| Crystal | Space group | Case | Functional | Remark | Bulk modulus [GPa] | lab value |
|---|---|---|---|---|---|---|
| Zr6AlSi | P-6m2, #187 | - | PET-OMAD-S (machine-learned potential) | - | 107 | - |
| Cu2CdSiS4 | Ama2, #40 | - | PET-OMat-S (machine-learned potential) | - | 52 | - |
| tin monoxide | Pnma, #62 | - | rev-vdW-DF2 | - | 18 | SnO (P4/nmm): bulk modulus 35 GPa (powder, energy-dispersive X-ray diffraction under pressure) |
| MoRu5Si4 | P4/mmm, #123 | - | HSE | - | 299 | - |
| Ba3As2S8 | P-3m1 | - | GGA-PBEsol | - | 37 | - |
| Mg4RuAg3 | P4/mmm, #123 | - | PET-OMat-S (machine-learned potential) | - | 69 | - |
| NaKIn2O2 | Cm, #8 | - | MACE-MPA-0 (machine-learned potential) | - | 23 | - |
| Co4Al3Ni3 | P3m1, #156 | - | PET-OMat-S (machine-learned potential) | - | 152 | - |
| LaTaSbO6 | P312 | on the lattice of LaRuSbO6 | CHGNet 0.3.0 (machine-learned potential) | - | 126 | - |
| PuGe2 | P6/mmm, #191 | - | GGA-PBEsol | not the ground state | 76 | - |
| Be4FeSi | F-43m, #216 | - | PET-OMat-S (machine-learned potential) | - | 167 | - |
| TiMnIrSn | F-43m, #216 | - | GGA-PBEsol | - | 221 | - |